Compound  Symmetry  System  Theory  Remark  Result  experiment
Hf2PdSi2(100)  Immm  film thickness 7.6 Å  DFT-r2SCAN  -  density of states within about 0.2 eV of the Fermi energy 0.767 states/eV per atom  -
SnGe11  C222  neutral Sn-on-Ge antisite defect (site 5 of 5), 24-site supercell  DFT (LDA)  -  density of states within about 0.4 eV of the Fermi energy 0.054 states/eV per atom  -
Ba3Sr3Ca(0001)  P63/m  film thickness 3.4 Å  DFT-HSE06  doubtful: it includes the strain energy of another functional's geometry  surface formation energy 0.35 J m-2  -
Pd4Au7(010)  P-1  film thickness 9.7 Å  DFT-r2SCAN  -  surface formation energy 1.29 J m-2  -
chalcopyrite-type CuPN2  -  B substitutional on P, 1-in-8 replacement  DFT-HSE06  doubtful: it includes the strain energy of another functional's geometry  ΔE_sub 1.14 eV  -
IrNi2Sb6  P-31m  -  SevenNet-l3i5 (machine-learned potential)  doubtful: it relaxed to a cell whose proportions differ from the given one's by over 8%  ΔHf -0.26 eV atom⁻¹  -
MgHN(110)  Ama2  film thickness 8.8 Å  DFT-r2SCAN  -  surface formation energy 1.09 J m-2  -
Cu2SiS3  Imm2  -  HISS  -  calculated band-gap energy 1.67 eV  Cu2SiS3 (Cc): band gap 2.56 eV (powder)